DFT results

Compound & Symmetry & Case & Functional & Remark & Result & observed \\
\hline
MgIrGa & Pnma & (100) surface & RPBE & - & RPBE adsorption energy of C 2.58 eV; RPBE adsorption energy of O 0.37 eV; difference in energy of adsorption (C minus O) at the GGA-RPBE level 2.21 eV & - \\
Ca2 N4 Pb1 Zr3 & R-3m & - & r2SCAN meta-GGA & - & cell volume per atom 15.4 Å3/atom & - \\
F5 Sn2 Tl1 & P21/m & - & r2SCAN, averaged at 300 K & - & direction-averaged hole mass 2.37 mₑ & - \\
S4 Si1 Zr1 (001) & P-1 & - & r2SCAN+rVV10 & - & surface energy 0.13 J m-2 & - \\
bismuth sulfochloride (101) & P21/m & - & r2SCAN+rVV10 & - & surface energy 0.33 J m-2 & - \\
Rb6Sr3P4S16 & I-4c2 & - & r2SCAN+rVV10 & - & cell volume per atom 27.4 Å3/atom & - \\
HfO2: polar orthorhombic HfO2 with 1 N, 1 Y and 1 H added, and 1 Hf and 1 O removed, in charge state −1, structure e94ee3 & - & - & r2SCAN meta-GGA & - & E − E_start -0.90 eV & - \\
Cd1 Pt3 & Cmmm & - & DFT (PBE) & - & heat of formation -0.19 eV/atom & - \\
sodium carbonate & C2/m & - & r2SCAN meta-GGA & - & calculated minimum direct energy gap 4.89 eV & - \\
NaSbCl2F4 & P-1 & (110) surface & r2SCAN+rVV10 & - & VBM depth below vacuum 8.38 eV & - \\
Rh/Ru(0001) at 170 °C and 100 Pa & - & - & RPBE & - & lowest energy of exchange with the subsurface layer 0.43 eV; forward barrier of the O + H step 1.18 eV; activation energy for OH + H 0.83 eV & - \\
vanadinite (Pb5V3O12Cl) & - & - & r2SCAN+rVV10 & - & total magnetic moment per atom 0.00 μB/atom & - \\
O4 Sc2 Zn1 & Fd-3m & - & DD-r2SCANH with spin-orbit coupling & - & Eg^dir − Eg (DD-r2SCANH) 0.00 eV & - \\
Hg2 In1 Li1 Te4 & I-42m & - & r2SCAN+rVV10 & - & cell volume per atom 33.6 Å3/atom & - \\
Ag5 Cu1 Pd2 & P4/mmm & - & r2SCAN meta-GGA & - & mass density 10.61 g cm⁻³; energy relative to the most stable decomposition products 25 meV per atom; atomisation energy per atom 3.36 eV/atom; DOS at EF 0.28 per eV per atom & - \\
Co2 Ga3 & P-3m1 & - & r2SCAN meta-GGA & the magnetic order is undecided & total magnetic moment per atom 0.26 μB/atom & - \\
Ac1 Ca1 Ni4 & P6/mmm & - & r2SCAN meta-GGA & the magnetic order is undecided & maximum atomic magnetic moment μ_max 0.21 μB; volume magnetization μ0M 0.00 T; modulus of the electron spin polarization P(EF) 0.0 %; energy by which FM order is favored over the best competing order -1 meV per magnetic atom & - \\
Ge1 La1 P1 Pd2 & P4/mmm & - & r2SCAN meta-GGA & - & total magnetic moment per atom 0.00 μB/atom & - \\
Ag2 Cd1 Ga2 S5 & P21 & - & r2SCAN meta-GGA & - & mass density 4.66 g cm⁻³; energy relative to the most stable decomposition products 11 meV per atom; atomisation energy per atom 3.38 eV/atom & - \\
Sr2AgO2Cl & R-3m & - & r2SCAN meta-GGA & - & hole polaron level above the VBM 1.03 eV; EST(h⁺) 0.42 eV & - \\
Ac1 In1 (211) & Pm-3m & - & r2SCAN+rVV10 & - & WF 2.95 eV & - \\
Ca2V2O7 & C2/m & - & HSE06 hybrid DFT & - & calculated electronic band gap 4.78 eV & Ca2V2O7 (P-1): band gap 2.67 eV (powder, UV-visible absorption edge) \\
dhcp lanthanum & - & - & DFT (PBE) & - & cell volume per atom 37.1 Å3/atom & volume 37.42 Å³/atom (diffraction) \\
Ca1 Cd1 H6 Ru1 & F-43m & - & r2SCAN meta-GGA & - & mass density 5.05 g cm⁻³; energy relative to the most stable decomposition products -21 meV per atom; atomisation energy per atom 2.99 eV/atom & - \\
Ca1 Rh2 Si2 (001) & I4/mmm & another cut & r2SCAN+rVV10 & - & surface energy 1.55 J m-2 & - \\
GdOCl & P4/nmm & - & r2SCAN meta-GGA & - & mass density 6.62 g cm⁻³; energy relative to the most stable decomposition products -155 meV per atom; atomisation energy per atom 6.10 eV/atom & - \\
K1 Li1 Pt1 (001) & P4/nmm & - & r2SCAN+rVV10 & - & VBM depth below vacuum 2.81 eV & - \\
YWN3 & Cc & (010) surface & r2SCAN meta-GGA & - & VBM depth below vacuum 5.75 eV & - \\
Eu2 I1 O2 & I4/mmm & face: (0 0 1) & r2SCAN meta-GGA & - & weighted surface energy of the Wulff shape 0.46 J m-2; flatness of the equilibrium crystal shape 2.39; elongation of the Wulff shape 1; ECS sphericity 0.79; formation energy E_f of 5 nm NPs -2.793 eV/atom; proportion of the equilibrium crystal habit covered by {001} faces 31 % & - \\
Cu Σ5(210) with Hf & - & - & VASP (PBEsol) & - & energy change on solute segregation -1.03 eV per solute; Rice–Wang embrittling potency -0.852 eV per solute; segregation energy of the most weakly bound segregant -1.03 eV; GB expansion δz 0.834 angstrom & - \\
Ba1 P1 Pt1 (100) & P21/c & - & r2SCAN meta-GGA & - & surface energy 0.59 J m-2 & - \\
zeolitic SiO2 of FER topology under 5 bar at 270 K & - & - & PBE-D3(BJ) & - & relative energy (quartz form = 0) 10.3 kJ/mol per T & - \\